Calculated properties

Compound & Space group & System & Functional & Result & lab value \\
\hline
NbTiN & P4/mmm, No. 123 & - & PBEsol & net magnetic moment 0.0 μB/atom & - \\
WMo2Se2S4 & P3m1 & (11-20) surface & r2SCAN+rVV10 & surface energy 2.0 J/m2 & - \\
Al4GeSiTe2 & P3m1 & - & r2SCAN+rVV10 & net magnetic moment 0.0 μB/atom & - \\
KBiTi2O6 & Pma2 & - & r2SCAN & density 5.68 g/cm³; energy above competing phases 17 meV/atom; cohesive energy 5.62 eV/atom & K0.5Bi0.5TiO3 (alloy, tetragonal, P4mm): density = 5.77 g/cm³ (ceramic, 298 K, X-ray density, powder XRD Rietveld) \\
PdCaO3 & Cmcm, No. 63 & - & r2SCAN & bulk modulus 161 GPa & - \\
Ba11CdTe4O24 & I41/a & - & HSE06 & theoretical least direct gap 4.66 eV & - \\
BaSiF6 & R-3m, No. 166 & - & r2SCAN & volume 13 Å³/atom & volume = 13.08 Å³/atom (diffraction) \\
Ge3O3N2 & Cmc2_1, No. 36 & - & r2SCAN & net magnetic moment 0.0 μB/atom & - \\